1. Al1 Au1 La4 (P4/mmm): r2SCAN volume 29.5 Å³ per atom
2. SrIn2O4 (Pnma), +0.8% biaxial strain in the (001) plane: PBEsol volume 13.3 Å³ per atom; vs observed: unstrained SrIn2O4 (Pnma): volume = 13.10 Å³/atom (diffraction)
3. Ga3 N8 Sc5 (Pmmm): HSE06 volume 10.7 Å³ per atom
4. C2H3AuClN (P21/m): rVV10 volume 13.9 Å³ per atom
5. Hf2 S1 (P6_3/mmc): optPBE-vdW volume 19.7 Å³ per atom
6. 1T-HfS2 (P-3m1), at 8 GPa: r2SCAN+D3(BJ) volume 19.4 Å³ per atom
7. Al1 As4 Ga1 In2 (P3m1): r2SCAN volume 25.6 Å³ per atom
8. vacancy-ordered double perovskite Cs2PtBr6: LDA volume 30.2 Å³ per atom
9. Ag1 Li1 O4 S1 (I-4): HSE06 volume 14.1 Å³ per atom
10. Ba1 Ca3 Sr1 Te5 (Cm): PBEsol volume 34.2 Å³ per atom
11. Al4 As2 In1 P3 (R3m), under 1.5 GPa pressure: GFN1-xTB (tight binding) volume 22.0 Å³ per atom
12. Mg1 O3 Zn2 (P-4m2): PBEsol volume 11.8 Å³ per atom